Calculated properties

* A-type Y2O3 (P-3m1): the learned potential PET-MAD, at its own relaxed structure and not DFT's volume in a learned potential, at its own relaxed structure 13.59 Å³ per atom, formation energy in a learned potential, at its own relaxed structures -3.839 eV per atom, energy above rivals in a learned potential, at its own relaxed structures 56 meV per atom; vs experimental value: Y2O3 (Ia-3): volume = 15.07 Å³/atom (298 K, diffraction); Y2O3 (cubic, Ia-3): formation enthalpy = -455.4 kcal/mol, or -3.95 eV/atom (298 K)
* FeGeF₇ (P4₂/mmc, no. 131): r²SCAN+U+rVV10 calculated least direct gap 2.67 eV
* Ba₂InV₃O₁₁ (P2₁/c, no. 14): derived from DFT (r²SCAN) band gap of the r2SCAN run from which G0W0 starts 3.55 eV
* CoSe (F-43m): r²SCAN+rVV10 largest atomic moment 2.21 μB, magnetisation 0.00 T, lead of parallel spins over the best other order -204.5 meV per magnetic atom
* CuCrF₈ (Cmcm, no. 63): r²SCAN+U+rVV10 density 3.20 g/cm³, energy above competing phases 27 meV/atom
* Mg₃SiPN₅ (P6₃mc, no. 186): r²SCAN+rVV10 calculated least direct gap 2.28 eV
* trirutile-type nickel tantalate: r2SCAN density 8.45 g/cm³, energy above competing phases -32 meV/atom, cohesive energy 6.87 eV/atom
* Cs₃RuO₂ (P4₂/mnm, no. 136): r²SCANh volume 30 Å³/atom
* RbFeSiO4 (P21/c): r²SCAN+U density 3.43 g/cm³, energy above competing phases -20 meV/atom
* GeV₂O₅ (C2/c, no. 15): r2SCAN bulk modulus 220 GPa
* Mn₂₃Be₆ (R3m, no. 160): r2SCAN formation energy 0.0 eV/atom
* Ba₂VO₄ (I4/mmm, no. 139): r²SCAN+U bulk modulus 102 GPa
* NbVMn4 (F-43m), no spin: r2SCAN formation energy 0.2 eV/atom
* NaBi₂ (C2/m, no. 12), start: HSE06: G0W0 from HSE06 with spin-orbit coupling margin of the class by G0W0 0.17 eV, inversion energy by G0W0 (negative if inverted) -0.37 eV, lasting inversion energy by G0W0 -0.17 eV
* Cu₃In₃Ga₂P₂S₆ (Cm, no. 8): HSE06 calculated band gap 1.6 eV
* Sc₃Co₂Pd₄Sn₃ (I4/mmm, no. 139): r2SCAN bulk modulus 133 GPa